When a trigonal MnNbAs2(10-10) slab (P-3m1) (slab thickness = 12.4 Å) is calculated with DFT-PBEsol, the mean density of states in a window of roughly ±0.2 eV centred on EF is 0.735 states/eV per atom, the electron spin polarization in an energy window around EF is -24.06 % and the maximum site-projected spin moment is 3.357 μ_B.
When cubic strontium disilicide (P4_132) is calculated with DFT (r2SCAN), the heat of formation is -0.42 eV atom⁻¹. As measured, SrSi2 (I41/amd) has a formation enthalpy of -120.9 kJ/mol (298 K, Knudsen effusion mass spectrometry and weight loss).
We ran WC on B2 TiZn (remark: doubtful: it includes the strain energy of another functional's geometry) and found that its heat of formation is -0.21 eV atom⁻¹.
When a rhombohedral elemental antimony(0001) slab (slab thickness = 11.0 Å) is calculated with DFT-PBE (remark: doubtful), the mean density of states in a window of roughly ±0.2 eV centred on EF is 0.062 states/eV per atom.
When a tetragonal PdIn2(010) slab (I4/mmm) (slab thickness = 5.5 Å) is calculated with DFT-PBEsol, the E_surf is 0.85 J/m^2.
When a rhombohedral ordered In0.5Al0.5As0.5Sb0.5(11-20) slab (R3m) (slab thickness = 8.6 Å) is calculated with DFT (LDA) (remark: doubtful: it includes the strain energy of another functional's geometry), the E_surf is 0.53 J/m^2.
We ran DFT-PBEsol on a t-zirconium oxide(100) slab (slab thickness = 3.6 Å) (remark: doubtful: it includes the strain energy of another functional's geometry) and found that its E_surf is 0.93 J/m^2. In the lab, ZrO2 (tetragonal, P42/nmc) shows a mean surface energy of 0.9 J/m² (nanostructure, surface enthalpy, nanocrystalline samples, area from XRD crystallite size, oxide melt solution calorimetry).
When Lu-site In (In_Lu) (4-fold site) in monoclinic GaLuO3 (Cm) (1 out of 6) is calculated with DFT-PBEsol, the a is 12.45 Å, the unit-cell parameter b is 3.167 Å, the c is 6.524 Å, the ⟨d⟩ from the doped site to its 4 NNs is 2.043 Å and the relative change in volume per atom is -0.388 %.
When a neutral As vacancy (site 1 of 3) in In3Ga3PAs5 (Pmm2) (24-atom cell) is calculated with hybrid DFT (HSE06) (remark: doubtful), the net spin magnetic moment per cell is 0.500 μ_B and the maximum site-projected spin moment is 0.074 μ_B.
We ran DFT (r2SCAN) on a sheet of monoclinic BiSb3Te6 (Cm) (1L nanosheet) and found that its conduction band minimum below the vacuum level is 4.11 eV.
When N-site O (O_N) (site 1 of 4) in trigonal HfTi3AlN3 (P-3m1) (x_O = 5.56%) is calculated with DFT (LDA), the a is 2.996 Å, the c is 23.48 Å, the ⟨d⟩ from the doped site to its 6 NNs is 2.180 Å and the relative change in volume per atom is 0.035 %.
When B substituting for C in rhombohedral graphite (C) (R-3m) (6.25% B) is calculated with rev-vdW-DF2, the a is 2.491 Å, the c is 9.914 Å, the ⟨d⟩ from the doped site to its 3 NNs is 1.476 Å and the relative change in volume per atom is 2.300 %.
We ran DFT-PBE on a sheet of AgP2BiSe6 and found that its a is 6.748 Å and its thickness t measured between outermost atomic centres is 3.585 Å.
When In3GaSe2S4 (P1) is calculated with DFT-PBE (remark: doubtful), the mean density of states in a window of roughly ±0.4 eV centred on EF is 0.025 states/eV per atom.
We ran DFT-PBEsol on an orthorhombic ordered Zr0.5Ti0.5Si(010) slab (Pmc2_1) (slab thickness = 5.1 Å) and found that its E_surf is 2.50 J/m^2.
When a (001) film of cobalt monoaluminide (≈12-Å-thick layer with the outermost Al substituted by Si, indices in the ordered crystal's lattice basis) is calculated with DFT-PBEsol, the workfunction is 5.08 eV.
When a monoclinic ordered Mg0.25Zn0.75O(010) slab (Cm) (slab thickness = 6.5 Å) is calculated with PBE+D3(BJ), the IP is 5.97 eV.
We ran DFT-PBEsol on the (110) surface of Pb3S2Se (I4/mmm) (6.0 Å film) and found that its E_surf is 0.18 J/m^2.
We ran DFT-PBEsol on a monoclinic TiW(001) slab (P2_1/m) (slab thickness = 10.3 Å) and found that its mean nearest-neighbor separation is 2.599 Å, its height difference between the highest and lowest nuclei in the film is 8.702 Å and its minimum nearest-neighbour distance is 2.529 Å.
We ran PBE+D3(BJ) on Sb substituting for Te (next to 3 Ga) in InGaSeTe (P3m1) (1 in 8) and found that its energy of substitution is 1.06 eV.
When cubic YSn3 is calculated with DFT (r2SCAN), the heat of formation is -0.41 eV atom⁻¹. Experiment gives it a formation enthalpy of -209.2 kJ/mol (calorimetry).
When a monoclinic ordered Mg0.25Cd0.5Zn0.25S(010) slab (Cm) (slab thickness = 6.0 Å) is calculated with PET-OMAD-S+D3(BJ) (machine-learned potential), the E_surf is 0.69 J/m^2.
When Y-site La (La_Y) in cubic YScAuGa (P-43m) (1 out of 8) is calculated with DFT (r2SCAN), the calculated electronic gap between occupied and empty levels is 0.000 eV.
When monoclinic SrSnS2 (P2_1/c) is calculated with HSE06@PBE, the calculated direct gap Eg,dir is 1.968 eV.
We ran SevenNet-0+D3(BJ) (machine-learned potential) on a sheet of rhombohedral antimony tritelluride (R-3m) (1L nanosheet) and found that its energy of cleavage is 0.43 J/m^2.
We ran DFT-PBEsol on monoclinic ordered NiGe0.625Si0.375 (Pm) (remark: doubtful: it includes the strain energy of another functional's geometry) and found that its heat of formation is -0.40 eV atom⁻¹.
When a neutral N vacancy defect (Vac_N) (site 1 of 2) in β-trigermanium tetranitride (supercell of 28 atoms) is calculated with DFT (LDA) (remark: doubtful), the net spin magnetic moment per cell is 0.481 μ_B and the maximum site-projected spin moment is 0.129 μ_B.
When a neutral Si-on-Mg antisite defect (Si_Mg) (6-fold site) in monoclinic ordered Mg2Sn0.5Si0.5O4 (P2/m) (supercell of 28 atoms) is calculated with DFT-PBE, the mean radial displacement of the defect's first coordination shell (positive outward) is 0.060 Å and the largest displacement of a host atom is 0.518 Å.
We ran PET-MAD-S 1.6+D3(BJ) (machine-learned potential) on monoclinic WSSe (Cm) and found that its mean atomic volume is 19.4 Å3/atom.
When monoclinic Sn4Si7Ge (Cm) is calculated with DFT-PBEsol, the mean atomic volume is 24.7 Å3/atom.
We ran DFT (r2SCAN) on monoclinic LaLu2YO6 (Pm) and found that its direction-averaged hole mass mh (harmonic mean) is 1.051 m₀.
When tetragonal ordered InSb0.5As0.5 (P-4m2) is calculated with DFT-PBEsol, the bulk elastic modulus is 49 GPa.